Computed values

| crystal | space group | system | theory | volume [Å³/atom] | lab value |
|---|---|---|---|---|---|
| Mn10Ge3Si3 | P-62m | - | r2SCAN | 13.3 | - |
| orthorhombic N8O16NbSb7F48 | Immm | - | optB86b-vdW | 13.7 | - |
| triclinic Cs3O4 | P-1 | - | r2SCAN+rVV10 | 23.9 | - |
| corundum-type Ta2Mg4O9 | - | - | r2SCAN | 10.8 | volume = 10.82 Å³/atom (diffraction) |
| orthorhombic Ag4Ca3Sr | Pmm2 | - | r2SCAN | 28.0 | - |
| tetragonal Ce3GeO8 | I-42m | - | r2SCAN | 13.1 | - |
| ScIn2Zr2Te6 | Cm | no spin | r2SCAN+rVV10 | 31.1 | - |
| orthorhombic NiMn2VP2 | Pmc2_1 | - | r2SCAN | 12.2 | - |